Simulation summary

| compound | space group | case | functional | remark | result | experiment |
|---|---|---|---|---|---|---|
| 2H-MoS<sub>2</sub> | - | neutral molybdenum-site vacancy, 24-atom supercell at +1% (0001) epitaxial strain | vdW-DF2 | doubtful: the moment doesn't fit the electron count, so bands are partly filled on this k-mesh | total magnetization of the cell 1.863 Bohr magnetons; maximum local spin moment 0.268 Bohr magnetons | - |
| YSi<sub>2</sub> | P6/mmm | - | DFT (PBEsol) | - | volume per atom 19 A^3/atom | volume = 17.53 Å³/atom (diffraction) |
| Hf<sub>2</sub>CN | R-3m | - | LAK | - | average DOS within approximately ±0.4 eV of the Fermi level 0.214 states/eV per atom | - |
| 6R-PbI<sub>2</sub> | - | 2D sheet, 1L | r2SCAN+rVV10 | - | directionally averaged hole effective mass (harmonic mean) 1.117 m_0 | - |
| InGaS<sub>3</sub> | Cc | (010) surface plane, 13.3 Å slab | AM05 | - | conduction band minimum below the vacuum level 4.2 eV | - |
| ordered In<sub>0.25</sub>Ga<sub>0.75</sub>Te<sub>0.25</sub>Se<sub>0.75</sub> | P3m1 | tellurium-site phosphorus, -0.75% biaxial strain in the (0001) plane (indexed on the ordered cell), 1 in 4 | r2SCAN+D3(BJ)-ATM | doubtful: the moment doesn't fit the electron count, so bands are partly filled on this k-mesh | total magnetization of the cell 0.556 Bohr magnetons; maximum local spin moment 0.070 Bohr magnetons | - |
| Mo<sub>2</sub>Fe | - | (001) thin film, thickness ≈ 13 Å, indexed as {110} in the underlying cubic cell, W substituted for the outermost Mo | optB86b-vdW | - | work function Φ 5.4 eV | - |
| CdBiO<sub>2</sub>Cl | - | neutral cadmium-site vacancy in a sheet, 20-atom host supercell | PBE0@PBE | - | theoretical ε(lowest unoccupied) − ε(highest occupied) 2.680 eV | - |
| MoP | P-6m2 | (11-20) surface, 14.6 Å film | DFT (PBE) | - | work function Φ 4.6 eV | - |
| ordered Ga<sub>1.5</sub>Al<sub>0.5</sub>O<sub>3</sub> | R3 | neutral oxygen-site vacancy (site 1 of 2), 40-atom supercell, elemental reference states | DFT-LDA | doubtful: it includes the strain energy of another functional's geometry | formation energy 5.4 eV | - |
| MgS | P6<sub>3</sub>mc | (10-10) surface plane, 3.4 Å slab | DFT-LDA | - | theoretical direct gap E<sub>g</sub>,dir 3.513 eV | - |
| LaAu3SnAl | P2/m | - | DFT (PBE) | - | average DOS within approximately ±0.4 eV of the Fermi level 0.402 states/eV per atom | - |
| InAl<sub>2</sub>SbAs<sub>2</sub> | Imm2 | (100) surface plane, 4.2 Å slab | HSE06 hybrid DFT | - | theoretical direct gap E<sub>g</sub>,dir 2.239 eV | - |
| LiCdPtSn | F-43m | (110) surface plane, 9.2 Å slab | r2SCAN meta-GGA | doubtful | work function Φ 4.0 eV | - |
| antifluorite Li2S | Fm-3m | - | DFT (PBEsol) | - | frequency of the highest optical mode at Γ in the computed cell 507.0 cm^-1 | - |
| Y<sub>2</sub>GeI<sub>2</sub> | R-3m | 2D sheet, 3L | rVV10 | - | conduction band minimum below the vacuum level 4.5 eV | - |
| Hf<sub>3</sub>Zr<sub>3</sub>N<sub>6</sub>SO<sub>2</sub> | Cm | - | DFT (PBEsol) | - | directionally averaged hole effective mass (harmonic mean) 0.652 m_0; HfZrN<sub>2</sub>O–HfZrN<sub>2</sub>S mixing energy (Cm endmembers as reference) 60.41 meV/atom | - |
| In<sub>2</sub>GaSb<sub>3</sub> | I-4m2 | - | DFT (PBE) | - | enthalpy of formation -0.1 eV/atom | - |
| Al<sub>2</sub>CoCu | P4/mmm | (110) surface plane, 4.0 Å slab | r2SCAN meta-GGA | - | average DOS within approximately ±0.2 eV of the Fermi level 0.770 states/eV per atom | - |
| trigonal Te | P3121 | (0001) surface, 6.0 Å film | HSE06 hybrid DFT | - | valence band maximum below the vacuum level 5.9 eV | Te (P3121): ionisation energy = 4.9 eV (sum of gap and electron affinity) |
| Ba<sub>2</sub>SrHf<sub>3</sub>O<sub>9</sub> | Cmmm | oxygen-site fluorine (site 2 of 4), 11.1% F substitution | r2SCAN meta-GGA | - | a 5.899 Å; unit cell dimension b 17.57 Å; lattice parameter c 4.166 Å; average nearest-neighbor distance at the 2-coordinate dopant site 2.083 Å; change in cell volume per atom 1.113 % | - |
| Ba<sub>2</sub>IrO<sub>4</sub> | I4/mmm | (001) surface plane, 13.1 Å slab | optB88-vdW | doubtful: it includes the strain energy of another functional's geometry | surface energy σ 0.6 J/m² | - |
| Ge | P6<sub>3</sub>/mmc | - | DFT (PBEsol) | - | a 2.949 Å; lattice parameter c 9.803 Å; volumetric mass density 6.533 g/cc; ⟨d<sub>NN</sub>⟩ 2.949 Å; shortest interatomic distance 2.949 Å | Ge (α, Fd-3m): density = 5.32 g/cm³ |
| β-Si<sub>3</sub>N<sub>4</sub> | - | - | PBEsol+D3(BJ) | doubtful: it includes the strain energy of another functional's geometry | enthalpy of formation -1.4 eV/atom | formation enthalpy = -828 kJ/mol (powder, 298.15 K, fluorine combustion calorimetry) |